compound & symmetry & case & functional & remark & result & measured \\
\hline
HgCu$_{4}$ & #87 & - & r2SCAN & - & cell length a 6.007 Å; c lattice constant 3.689 Å; mass per unit volume 11.35 g/cm3; average nearest-neighbor distance 2.562 Å; shortest Cu–neighbor distance in the first coordination shell 2.531 Å; first-shell Cu bond distance (max.) 2.766 Å & - \\
RuCu$_{8}$ & #139 & at 6 GPa & r2SCAN & - & cell length a 7.574 Å; c lattice constant 3.576 Å; mass per unit volume 9.867 g/cm3; average nearest-neighbor distance 2.491 Å; shortest Ru–neighbor distance in the first coordination shell 2.544 Å; first-shell Ru bond distance (max.) 2.549 Å & - \\
CuMoO$_{4}$-III & - & -1.5% biaxial strain in the (010) plane & r2SCAN & not the ground state; doubtful: two programs disagree under PBEsol & cell length a 4.675 Å & CuMoO4 (P-1): a = 4.737, b = 4.872, c = 5.864 Å (crystal structure determination, on the paper's own axes) \\
CuSeO$_{3}$ & #2 & at 4 GPa & r2SCAN+D3(BJ) & not the ground state & cell length a 3.597 Å; b lattice parameter 5.382 Å; c lattice constant 6.706 Å; mass per unit volume 5.165 g/cm3; average nearest-neighbor distance 1.754 Å; shortest O–neighbor distance in the first coordination shell 1.674 Å & - \\